First-principles data

epsilon-GaTe (P-6m2) was studied in CHGNet 0.3.0+D3(BJ) (machine-learned potential) (remark: without LO-TO splitting), where its highest zone-center phonon frequency equals 189 cm⁻¹. As measured, GaTe (monoclinic, C2/m) has a highest zone-centre phonon of 283.8 cm⁻¹ (angle-resolved polarized Raman).
AuKO (P6₃/mmc, #194) was studied in SevenNet-0 (machine-learned potential) (remark: without LO-TO splitting), where its highest zone-center phonon frequency equals 154 cm⁻¹.
rock-salt indium phosphide was studied in DFT-PBEsol (remark: without LO-TO splitting), where its highest zone-center phonon frequency equals 173 cm⁻¹. When InP (zincblende, F-43m) is measured, the highest zone-centre phonon is 308.2 cm⁻¹ (4.2 K, quoted from earlier work).
Within PET-OMat-S (machine-learned potential), Al₂FeLaO₆ (R32, #155) (remark: not the ground state; without LO-TO splitting) is found to have a highest zone-center phonon frequency of 737 cm⁻¹.
A 2D form of HfSeTe was studied in DFT-PBEsol (remark: without LO-TO splitting), where its highest zone-center phonon frequency equals 212 cm⁻¹.
Within DFT-PBE, InAlPSb (Pmm2) (on the lattice of GaAlPSb) (remark: without LO-TO splitting) is found to have a highest zone-center phonon frequency of 419 cm⁻¹.
Within DFT-PBE, zinc-blende boron nitride (remark: without LO-TO splitting) is found to have a highest zone-center phonon frequency of 1026 cm⁻¹. Experimentally, it has a highest zone-centre phonon of 1054 cm⁻¹.
lithium bromide (LiBr) (P6₃/mmc, #194) was studied in RPBE+D3 (remark: without LO-TO splitting), where its highest zone-center phonon frequency equals 379 cm⁻¹. In experiments on LiBr (Fm-3m), the highest zone-centre phonon is 171 cm⁻¹ (film, 295 K, far-infrared transmission minimum).